At the DD-r2SCANH level, orthorhombic YInSe3 (Pnma, No. 62) shows a calculated minimum direct band gap of 1.900 eV. According to r2SCAN+SOC, Sn2PbSi5 (P-42m) (-1.5% uniaxial strain along [001]) (remark: doubtful: the gap is so narrow that the bands may be crossed or inverted) has a calculated minimum direct band gap of 0.054 eV. At the DFT (LDA) level, hexagonal GeC (P63mc, No. 186) (fixed SiC cell) shows a calculated minimum direct band gap of 3.893 eV. At the GW (G0W0@r2SCAN) level, CaAl2Se4 (I-4) shows a calculated minimum direct band gap of 4.673 eV. According to DFT-PBEsol, trigonal La2CF2 (P-3m1, No. 164) has a calculated minimum direct band gap of 0.749 eV. According to HSE12, trigonal Rb3BrI2 (P-3m1, No. 164) (fixed K3BrI2 cell) has a calculated minimum direct band gap of 5.383 eV. At the r2SCAN+SOC level, orthorhombic Rb3K3Hg3Te2Se (Imm2, No. 44) (1 GPa) shows a calculated minimum direct band gap of 1.944 eV. At the r2SCAN+D3(BJ) level, orthorhombic YNbO4 (Cmmm, No. 65) shows a calculated minimum direct band gap of 2.930 eV. In the lab, YNbO4 (C2/c) shows a band gap of 4.1 eV. At the DFT-PBEsol level, tetragonal NaKSeO4 (I-4, No. 82) shows a calculated minimum direct band gap of 3.906 eV. According to r2SCAN+rVV10, TiZr3O8 (I-42m) has a calculated minimum direct band gap of 3.998 eV. At the PBE0 level, irarsite (IrAsS) (P213, No. 198) shows a calculated minimum direct band gap of 3.812 eV. According to SCAN0, H4NF (P-43m) (+4.5% shear strain between [110] and [001]) has a calculated minimum direct band gap of 10.12 eV, an energy difference ΔE with respect to the unstrained lattice of 0.956 meV/atom and a shearing stress (τ) of 1.168 GPa. According to TPSSh, AuCoO2 (P63/mmc) has a calculated minimum direct band gap of 1.934 eV. According to DFT-PBEsol, trigonal YScInN3 (P3m1, No. 156) (-1.5% (10-10) biaxial strain) has a calculated minimum direct band gap of 1.914 eV. According to evGW0@PBEsol, B-V2O5 ([001]–[010] shear strain: +1.5%) has a calculated minimum direct band gap of 3.332 eV. As measured, unstrained V2O5 (Pmmn) has a smallest direct gap of 2.3 eV (powder, diffuse reflectance). At the DSH level, tetragonal CdZnS2 (P-4m2, No. 115) (uniaxial [001] strain of -0.8%) shows a calculated minimum direct band gap of 2.989 eV. At the DFT-PBEsol level, monoclinic PbBiO2F (P21/m, No. 11) (uniaxial [001] strain of +0.75%) shows a calculated minimum direct band gap of 2.428 eV. At the SG4 level, tetragonal Cs2K2OAt2 (I4/mmm, No. 139) shows a calculated minimum direct band gap of 1.214 eV. At the HLE17 level, HfTi2SiO8 (Cmm2) (at 4.5 GPa) shows a calculated minimum direct band gap of 1.973 eV. At the SCAN level, rhombohedral BaB2PbO6 (R-3, No. 148) (+1% (10-10) biaxial strain) shows a calculated minimum direct band gap of 2.863 eV. At the PBEsol0 level, rhombohedral In3Al2P2As3 (R3m, No. 160) shows a calculated minimum direct band gap of 2.121 eV. At the DFT-PBEsol level, cubic Ag3As (Pm-3m, No. 221) shows a calculated minimum direct band gap of 1.358 eV. According to DFT-PBEsol, orthorhombic BaSr2CaO4 (Cmmm, No. 65) has a calculated minimum direct band gap of 2.763 eV. At the DFT (LDA) level, monoclinic CsHS (P21/m, No. 11) shows a calculated minimum direct band gap of 3.017 eV.